Calculated properties

Compound, Space group, expt., Functional, Result
Ga2O3, Ia-3, "Ga2O3 (hexagonal): density = 6440 kg/m³; Ga2O3 (β, C2/m): smallest direct gap = 4.9 eV (ARPES)", HSE06, calculated smallest valence-to-conduction band separation at the same k-point 4.45 eV; ρ 6.27 g/cm3
Br₂Cl₄K₂PbSn, "P2₁/c, monoclinic", -, r2SCAN+rVV10, calculated smallest valence-to-conduction band separation at the same k-point 2.35 eV
CoCrMgO₄, "P4₁22, tetragonal", -, HSE06, calculated smallest valence-to-conduction band separation at the same k-point 1.81 eV
Cu₃S₃Sc, "R-3, rhombohedral", "Cu3S3Sc (trigonal, P-3): band gap = 1.86 eV (thermal gap from conductivity)", HSE06, calculated smallest valence-to-conduction band separation at the same k-point 2.21 eV
O₁₃Sr₅V₃, "P6₃/m, hexagonal", -, HSE06, calculated smallest valence-to-conduction band separation at the same k-point 3.51 eV; ρ 4.05 g/cm3; energy above the lowest-energy combination of other phases 2 meV/atom
Cu₂O₁₁Ta₄, "C2/c, monoclinic", -, r2SCAN, calculated smallest valence-to-conduction band separation at the same k-point 1.67 eV
ordered SrMg₂Sb₀.₅As₁.₅, "P-3m1, trigonal", -, HSE06, calculated smallest valence-to-conduction band separation at the same k-point 1.63 eV; calculated band gap including spin-orbit coupling 1.49 eV
N₂NaTa, "Pna2₁, orthorhombic", -, r2SCAN+rVV10, calculated smallest valence-to-conduction band separation at the same k-point 3.41 eV
Ir₂Pb₃S₃, "R-3, rhombohedral", -, HSE06, calculated smallest valence-to-conduction band separation at the same k-point 0.58 eV
ε-Bi₂O₃, -, "Bi2O3 (β, tetragonal, P-421c): band gap = 2.58 eV", HSE06, calculated smallest valence-to-conduction band separation at the same k-point 3.28 eV
B₃O₉SbZn₂, "P-3c1, trigonal", -, r2SCAN+rVV10, calculated smallest valence-to-conduction band separation at the same k-point 2.50 eV
CeGd3O6, Ia-3, -, HSE06, calculated smallest valence-to-conduction band separation at the same k-point 2.63 eV; calculated band gap including spin-orbit coupling 2.60 eV
AlLi₄N₆SiSr₂Y, "Cm, monoclinic", -, r2SCAN, calculated smallest valence-to-conduction band separation at the same k-point 2.58 eV
SrO, P63/mmc, "SrO (Fm-3m): band gap = 5.8 eV; SrO (NaCl structure, Fm-3m): smallest direct gap = 5.79 eV (2 K, at X)", HSE06, calculated smallest valence-to-conduction band separation at the same k-point 4.00 eV; calculated band gap including spin-orbit coupling 4.00 eV
O₆Si₂Ti, "Pbcn, orthorhombic", -, HSE06, calculated smallest valence-to-conduction band separation at the same k-point 5.27 eV; ρ 3.22 g/cm3
MgN₂W, "P-6m2, hexagonal", -, HSE06, calculated smallest valence-to-conduction band separation at the same k-point 1.52 eV; calculated band gap including spin-orbit coupling 0.56 eV
AgAl₂NaSe₄, "I-4, tetragonal", -, HSE06, calculated smallest valence-to-conduction band separation at the same k-point 2.92 eV; calculated band gap including spin-orbit coupling 2.82 eV
AuCs, "Fm-3m, cubic", AuCs (Pm-3m): band gap = 2.5 eV, HSE06, calculated smallest valence-to-conduction band separation at the same k-point 2.37 eV; calculated band gap including spin-orbit coupling 2.33 eV
CuBSe2, P-4m2, -, HSE06, calculated smallest valence-to-conduction band separation at the same k-point 1.39 eV
ordered BeGeAs₀.₅P₁.₅, "C2, monoclinic", -, r2SCAN, calculated smallest valence-to-conduction band separation at the same k-point 1.44 eV
HfN₂Sn, "R3m, rhombohedral", -, HSE06, calculated smallest valence-to-conduction band separation at the same k-point 2.30 eV; calculated band gap including spin-orbit coupling 1.22 eV
CsO₅TaTi, "Pnma, orthorhombic", -, HSE06, calculated smallest valence-to-conduction band separation at the same k-point 4.87 eV
Cd₉Se₂Te₇, "F-43m, cubic", -, HSE06, calculated smallest valence-to-conduction band separation at the same k-point 0.96 eV
HNaO, "P4/nmm, tetragonal", -, HSE06, calculated smallest valence-to-conduction band separation at the same k-point 5.38 eV